Computed values

We ran HSE06 on RaIrPtSe₆ (P312) and found that its calculated band gap is 0.00 eV.

When HfZr₂TiTe₈ (P2/m) (at 4 GPa) is calculated with LDA, the calculated band gap is 0.00 eV.

We ran LDA (VWN) on Sr₂Ca₂AsBiO (I4mm) (+3% biaxial strain in the (110) plane, other dimensions held) and found that its calculated band gap is 0.96 eV.

We ran LDA on Zr₃NbO₈ (Pmm2) and found that its calculated band gap is 0.00 eV.

We ran HSE06 on Mg2Ge3ZnO6 (Pm) and found that its calculated band gap is 2.02 eV.

We ran DSH on RbNaCu₄Cl₄I₂ (Pm) and found that its calculated band gap is 5.06 eV.

We ran sX-LDA on Ga₄Sb₄P₅As₃ (Pmm2) (on the lattice of Ga4Al4P5As3) and found that its calculated band gap is 0.00 eV.

We ran DSH on alpha-MoO3 (Pnma) (+1.6% biaxial strain in the (100) plane) and found that its calculated band gap is 4.18 eV. Experiment gives unstrained MoO3 (Pnma) a band gap of 2.8 eV (powder, diffuse reflectance).